Computed values

We ran PET-OMat-S+D3(BJ) (machine-learned potential) on hexagonal ordered W₀.₅Mo₀.₅S₂ in P-6m2, hexagonal (+2% biaxial strain in the (0001) plane, other dimensions held) (remark: without LO-TO splitting) and found that its ω_max(Γ) is 454 1/cm.
When rhombohedral InNbCS in R3m, rhombohedral is calculated with r2SCAN, the calculated Eg (direct) is 0.852 eV.
When HfTa3Nb2N6 in P3m1 is calculated with PBEsol, the formation energy per atom is -1.2 eV atom⁻¹.
When pseudobrookite magnesium dititanate (+1% biaxial strain in the (100) plane) is calculated with r2SCAN (remark: doubtful), the directionally averaged hole effective mass (harmonic mean) is 1.121 m₀.
We ran PET-OMat-S (machine-learned potential) on hexagonal Pt₂Si₃ in P6₃/mmc, hexagonal (+2% uniaxial strain along [1-100]) and found that its average volume per atom is 16 Å³/atom.
As measured, InP (F-43m) has a volume of 25.41 Å³/atom (diffraction). We ran PBEsol+D3(BJ) on zinc-blende indium(III) phosphide in F-43m, cubic and found that its average volume per atom is 25 Å³/atom.
Experiment gives CdSnO3 (R-3) a = 5.454, c = 14.968 Å (ilmenite). Experiment gives CdSnO3 (perovskite type, Pnma) a density of 7.615 g/cm³ (X-ray cell volume). When rhombohedral cadmium metastannate is calculated with r2SCAN, the ρ_calc is 7.071 g/cm^3, the average nearest-neighbor distance is 2.092 Å, the lattice constant a is 5.490 Å, the c-axis lattice parameter is 15.07 Å and the minimum pair distance r_min around Sn sites is 2.056 Å.
We ran LDA on monoclinic Pt₂S₂SeTe in C2/m, monoclinic (+1% uniaxial strain along [010]) and found that its average DOS within approximately ±0.4 eV of the Fermi level is 0.238 states/eV per atom.
When cubic K2SnBr6 in Fm-3m is calculated with GLLB-SC, the average electron effective mass is 0.38 m₀.
We ran PBE on hexagonal MoSiC₂ in P6₃mc, hexagonal (+1% biaxial strain in the (0001) plane) and found that its average volume per atom is 12 Å³/atom.
We ran PBEsol on trigonal MgCd₂PAs in P3m1, trigonal (+1.2% uniaxial strain along [11-20]) and found that its total energy per atom referenced to zero strain is 0.499 meV atom⁻¹ and its uniaxial stress (+ tensile, − compressive) is 0.721 GPa.
When monoclinic ordered SnS₀.₆Se₁.₄ in Cm, monoclinic is calculated with HSE06@PBE, the calculated Eg (direct) is 1.284 eV.
We ran PBEsol0 on monoclinic SnCSi₂O₈ in C2, monoclinic and found that its calculated energy gap is 5.4 eV.
When tetragonal Pb₂RuHfO₆ in I4/m, tetragonal is calculated with RPBE, the average DOS within approximately ±0.2 eV of the Fermi level is 0.292 states/eV per atom, the spin polarization near EF is -91.21 % and the maximum local spin moment is 1.327 μ_B.
When tetragonal ordered Zr₀.₅Ti₀.₅O₂ in P-4m2, tetragonal is calculated with PBE (remark: doubtful), the average electron effective mass is 1.09 m₀.
We ran PET-OMat-S (machine-learned potential) on B2 ZrRu in Pm-3m and found that its Hill-averaged shear modulus GH is 80.87 GPa, its Young's modulus E in the Hill approximation is 211.1 GPa, its C11 is 343.5 GPa, its C12 is 98.82 GPa, its C44 is 60.93 GPa and its Hill-averaged Poisson ratio is 0.305.
As measured, unstrained GaP (F-43m) has a volume of 20.24 Å³/atom (diffraction). When zinc-blende GaP in F-43m (+2% uniaxial strain along [110]) is calculated with r2SCAN, the average volume per atom is 20 Å³/atom.
When tetragonal ordered InP₀.₂₅As₀.₇₅ in I-42m, tetragonal is calculated with PBEsol, the average volume per atom is 27 Å³/atom.
We ran r2SCAN on SrZn2Ge2 in I4/mmm (-2% biaxial strain in the (001) plane) and found that its (001) out-of-plane strain is 1.633 %.
We ran PBEsol on ThCr2Si2-type LaPd₂As₂ (+4.5% biaxial strain in the (001) plane) and found that its average volume per atom is 20 Å³/atom.
When cubic LiScIr₄O₈ in F-43m, cubic is calculated with r2SCAN, the calculated energy gap is 1.7 eV.
When rhombohedral ordered Sc₀.₅In₀.₅N in R-3m, rhombohedral (+1% biaxial strain in the (0001) plane) is calculated with PBEsol, the lowest zone-center optical phonon frequency (negative if imaginary) is 129.6 1/cm.
We ran PBE on M'-yttrium tantalate (+1% uniaxial strain along [010], other dimensions held) and found that its total energy per atom referenced to zero strain is 0.364 meV atom⁻¹ and its uniaxial stress (+ tensile, − compressive) is 1.291 GPa.
We ran HSE06 on SnGe2Te3 in P1 (P1 order with 56% unlike pairs) (remark: doubtful: it includes the strain energy of another functional's geometry) and found that its ΔE relative to the Cm configuration is 5.006 meV atom⁻¹.
Experimentally, unstrained BaTiO3 (P4mm) has a highest zone-centre phonon of 519 cm⁻¹ (polycrystal, Raman). We ran PET-OMat-S (machine-learned potential) on tetragonal BTO in P4mm, tetragonal (+1% biaxial strain in the (001) plane) (remark: without LO-TO splitting) and found that its ω_max(Γ) is 556 1/cm.
When orthorhombic Al₃PAsBi in Imm2, orthorhombic is calculated with MACE-MPA-0 (machine-learned potential), the formation energy per atom is -0.3 eV atom⁻¹.
When cubic Ba₂ZrHfO₆ in Fm-3m, cubic is calculated with HSE06@PBE, the calculated Eg (direct) is 5.127 eV.
When hexagonal Ca₅ZnO₆ in P-6m2, hexagonal (-1.5% biaxial strain in the (0001) plane) is calculated with PET-OMat-S (machine-learned potential), the total energy per atom referenced to zero strain is 4.016 meV atom⁻¹ and the average in-plane normal stress (+ tensile, − compressive) is -2.777 GPa.
We ran LDA on orthorhombic CrMn₅GaGe in Amm2, orthorhombic (remark: doubtful) and found that its average DOS within approximately ±0.2 eV of the Fermi level is 1.223 states/eV per atom, its spin polarization near EF is 34.55 % and its maximum local spin moment is 1.227 μ_B.
We ran PBEsol on orthorhombic ordered Sc₀.₇₅In₀.₂₅N in Cmmm, orthorhombic (+1.2% biaxial strain in the (001) plane) (remark: without LO-TO splitting) and found that its ω_max(Γ) is 605 1/cm.
We ran HSE06@PBE on trigonal YAuOS in P3m1, trigonal and found that its calculated energy gap is 1.2 eV.
Measurements on PbZrO3 (Pbam) find a volume of 14.27 Å³/atom (100 K, diffraction). We ran r2SCAN on cubic PZO (started as Pmmm) and found that its average volume per atom is 14 Å³/atom.